alpha-AlH3, -1.5% (10-10) biaxial strain
functional: GW (G0W0@PBE)
calculated minimum direct energy gap: 4.953 eV
measured: unstrained AlH3 (R-3c): optical gap 3.72 eV (powder, UV-vis diffuse reflectance absorption edge)

rhombohedral Al3ScO6 [#146], [0001] axis strained by +3.6%, remaining dimensions unchanged
functional: DFT (PBEsol)
calculated minimum direct energy gap: 5.279 eV

tetragonal CoScLiH5 [#129], -1.5% (001) biaxial strain
functional: WC
calculated minimum direct energy gap: 0.214 eV

BaSrHfTiO6 [F-43m], -2.25% biaxial strain in the (001) plane
functional: DFT (PBE)
calculated minimum direct energy gap: 2.467 eV

zircon-type LuPO4, pressurized to 5 GPa
functional: PBE+D3
calculated minimum direct energy gap: 6.138 eV
measured: LuPO4 (I41/amd) at ambient pressure: optical gap 8.6 eV (host exciton creation energy)

monoclinic Nb3Al3N8 [#6]
functional: HSE06 hybrid DFT
calculated minimum direct energy gap: 2.051 eV

rock salt LiCl, pressurized to 1.5 GPa
functional: PBE0
calculated minimum direct energy gap: 8.809 eV
measured: LiCl (rock salt, Fm-3m) at ambient pressure: band gap 9.4 eV (mostly low-temperature values)

HfGeO4 [Pmmm], at 5 GPa
functional: HSE06@PBE
calculated minimum direct energy gap: 3.205 eV

tetragonal ZrAl2PbO6 [#123]
functional: r2SCAN meta-GGA
calculated minimum direct energy gap: 3.057 eV

trigonal W4SSe7 [#156], -1% strain applied along the [11-20] axis
functional: PBE+D3(BJ)
calculated minimum direct energy gap: 1.165 eV

rhombohedral WLa2MgO6 [#148], +3.6% (11-20) biaxial strain
functional: r2SCAN meta-GGA
calculated minimum direct energy gap: 0.325 eV

Mg3Zn3W2N8 [Pm]
functional: DFT (PBE)
calculated minimum direct energy gap: 3.225 eV

tetragonal SnZrPb2O6 [#99]
functional: HSE03
calculated minimum direct energy gap: 3.654 eV

trigonal Ge3Si [#156]
functional: HSE06 hybrid DFT
calculated minimum direct energy gap: 0.534 eV

cubic Li2O [#225]
functional: GW (G0W0@PBE)
calculated minimum direct energy gap: 7.611 eV

α-GeS, -1.5% biaxial (100) strain at constant perpendicular cell length
functional: DFT-LDA
calculated minimum direct energy gap: 0.836 eV
measured: unstrained GeS (Pnma): smallest direct gap 1.6 eV (single crystal, room-temperature absorption)